* TiO2 (titanium dioxide) [No. 62], (001)-plane biaxial strain: -3%: PBEsol atomic volume 16.2 A^3/atom; vs lab value: unstrained TiO2 (P42/mnm): volume = 10.41 Å³/atom (diffraction)
* NbP [I41md]: PBEsol bulk modulus B_0 203 GPa; vs lab value: bulk modulus = 207 GPa (synchrotron XRD in a diamond anvil cell)
* TaTi5C4Si2 [P-3m1]: PET-OMat-S (machine-learned potential) Hill shear modulus 127.4 GPa, Hill Young's modulus E_H 313.2 GPa, single-crystal elastic constant C11 342.6 GPa, single-crystal elastic constant C12 107.0 GPa, single-crystal elastic constant C13 116.5 GPa, single-crystal elastic constant C33 370.9 GPa
* Ge2Au2Te5 [No. 164]: MACE-MPA-0 (machine-learned potential) (remark: doubtful: it includes the strain energy of another functional's geometry) enthalpy of formation -0.08 eV atom⁻¹
* Ba2SrTi3O9 [No. 8]: r2SCAN (remark: doubtful) direction-averaged hole mass m_h (harmonic mean) 1.218 mₑ
* HfN (hafnium nitride) [No. 194], +1.6% uniaxial strain parallel to [0001]: r2SCAN (remark: without LO-TO splitting) maximum zone-center phonon frequency (no LO-TO splitting) 624 1/cm
* Sr3FeN3 [No. 176], lattice fixed to that of Ba3FeN3: SCAN largest on-site spin moment 1.914 μB
* RbLaZr2O6 [No. 123]: SevenNet-l3i5 (machine-learned potential) (remark: without LO-TO splitting) maximum zone-center phonon frequency (no LO-TO splitting) 729 1/cm
* TiWIr2 [No. 123]: PBE electronic density of states near the Fermi level (within about 0.2 eV) 0.841 states/eV per atom, average Fermi velocity 4.462 10⁵ m/s
* θ-dinickel silicide [No. 194]: PBEsol atomic volume 10.6 A^3/atom; vs lab value: volume = 10.51 Å³/atom (diffraction)
* GeF2 (germanium difluoride) [No. 62]: revPBE+D3(BJ) calculated VBM–CBM gap 4.20 eV
* HfBiCl, 2D form, ε_biax = +3% in plane: PBE frequency of the lowest Γ-point optical mode (negative values denote imaginary frequencies) 24.45 1/cm
* Yb2SO [No. 123], (001)-plane biaxial strain: +2%: PBE atomic volume 18.7 A^3/atom
* hexagonal vanadium disilicide: MACE-MPA-0 (machine-learned potential) Hill shear modulus 148.8 GPa, Hill Young's modulus E_H 365.7 GPa, relative total energy (P6222 phase taken as zero) 0.00 meV per atom, Poisson's ratio (Voigt–Reuss–Hill average) 0.229, polycrystalline longitudinal sound velocity 9.492 km/s, v_t (polycrystal) 5.629 km/s; vs lab value: shear modulus = 147.9 GPa (single crystal, Hill average of measured single-crystal elastic constants), Young's modulus = 331 GPa, Poisson's ratio = 0.158 (single crystal, Hill average of measured single-crystal elastic constants), longitudinal speed of sound = 8.757 km/s (ultrasonic), transverse speed of sound = 5.54 km/s (by ultrasonic measurement)
* rock-salt zirconium nitride [No. 225]: PBE (remark: without LO-TO splitting) maximum zone-center phonon frequency (no LO-TO splitting) 477 1/cm
* MnPdCoPt5 [Pmm2]: LAK electronic density of states near the Fermi level (within about 0.2 eV) 0.586 states/eV per atom, spin polarization near E_F 7.64 %, largest on-site spin moment 3.941 μB
* MnRhIn2 [Fm-3m], at 3 GPa: LDA (VWN) net magnetic moment μ 0.88 μB/atom
* Sr2CaMoO6 [No. 225], lattice fixed to that of Ba2CaMoO6: PBEsol avg. NN distance r_NN 2.164 Å, mean bond length between the Sr site and its 12 nearest neighbours 2.962 Å
* TiSn [P63mc]: PBEsol net magnetic moment μ 0.40 μB/atom
* ScInN2 [No. 123], +2% uniaxial strain parallel to [001]: PBE+D3(BJ)-ATM strain energy 3.284 meV per atom, uniaxial stress (+ tensile, − compressive) 4.241 GPa
* Na3VO4 (sodium orthovanadate) [No. 121], (001)-plane biaxial strain: +0.8%: PBE static k value 5.7
* Sn3S4Se2 [No. 156]: SCAN calculated VBM–CBM gap 1.06 eV
* L10 iron platinum [No. 123], (001) in-plane biaxial strain of +1.6%, no out-of-plane cell relaxation: PBE (remark: without LO-TO splitting) maximum zone-center phonon frequency (no LO-TO splitting) 211 1/cm
* HgZnSSe [No. 156]: r2SCAN Hill shear modulus 20.46 GPa, Hill Young's modulus E_H 55.19 GPa, single-crystal elastic constant C11 86.60 GPa, single-crystal elastic constant C12 47.37 GPa, single-crystal elastic constant C13 41.78 GPa
* Hg2PBr [No. 160]: PBEsol electronic density of states near the Fermi level (within about 0.2 eV) 0.137 states/eV per atom
* Mg2GeSiN4 [No. 7]: r2SCAN enthalpy of formation -1.10 eV atom⁻¹
* Bi2O2Se (bismuth oxyselenide) [No. 139]: GLLB-SC calculated E_g^dir 2.473 eV
* Ge3SiO8 [No. 5], (010)-plane biaxial strain: -0.8%: HSE06@PBE calculated VBM–CBM gap 5.50 eV
* TeMoO6 [No. 123], P = 3 GPa: PET-OMAD-S (machine-learned potential) atomic volume 14.0 A^3/atom
* LiAuPbN2 [No. 115]: PBEsol atomic volume 14.8 A^3/atom
* In2PAs [No. 156], -1.5% uniaxial strain parallel to [0001]: GFN1-xTB (tight binding) frequency of the lowest Γ-point optical mode (negative values denote imaginary frequencies) 28.46 1/cm
* Ta2O5 (tantalum pentoxide) [No. 65]: PW91 calculated VBM–CBM gap 2.21 eV; vs lab value: Ta2O5 (phase not stated): band gap = 3.9 eV